Simulation summary

compound, symmetry, case, experimental value, functional, remark, result
TiS2, P-3m1, "two-dimensional structure, layer count 2", -, LDA, -, cleaving energy 0.4 J/m^2
Ta2VC3 (110) surface, I4/mmm, 6.5 Å thick film, -, PBEsol, "doubtful: the k-mesh, or the interpolation on it, may be too coarse", DOS near EF (about ±0.2 eV) 0.527 states/eV per atom
PtNiSi2, P4mm, "neutral Pt vacancy, 32-atom host supercell, chemical potentials taken from the elemental phases", -, MACE-MPA-0 (machine-learned potential), -, formation energy 1.8 eV
CsRbSnI6, F-43m, -, -, LDA, -, enthalpy of formation -1.3 eV/atom
MoAl12, Im-3, "(001) surface, 7.5 Å film", -, PBEsol, -, average distance from each atom to its closest neighbor 2.673 Å; slab thickness between the outermost nuclei 6.294 Å; minimum atomic pair distance r_min 2.641 Å
Nb4V2C3N3 (100) surface, C2/m, 9.1 Å thick film, -, PBEsol, -, surface energy per unit area 2.5 J/m^2
Mg3HgS2Se2, Pmm2, -, -, HSE06@PBE, -, theoretical maximum gap around the Fermi energy 2.215 eV; theoretical highest occupied to lowest unoccupied eigenvalue gap 2.215 eV
cubic BaCl2, Fm-3m, -, volume 32.95 Å³/atom (diffraction), PET-MAD-S 1.6 (machine-learned potential), -, cell volume per atom 33 Å³ per atom